RbTbS2 (R-3m): theory against experiment

Lattice constant a: experiment: 4.07 Å (α-NaFeO2 type, X-ray diffraction); 4.08 Å | calculated: PBEsol 4.039 Å
Volume: experiment: 27.48 Å³/atom (293 K, diffraction) | calculated: r2SCAN 27.6 Å³/atom; PBEsol 26.64 Å³/atom; r2SCAN+rVV10 27.17 Å³/atom; MACE-MPA-0+D3(BJ) (machine-learned potential) 26.94 Å³/atom
Lattice constant c: experiment: 22.8 Å (α-NaFeO2 type, X-ray diffraction) | calculated: PBEsol 22.64 Å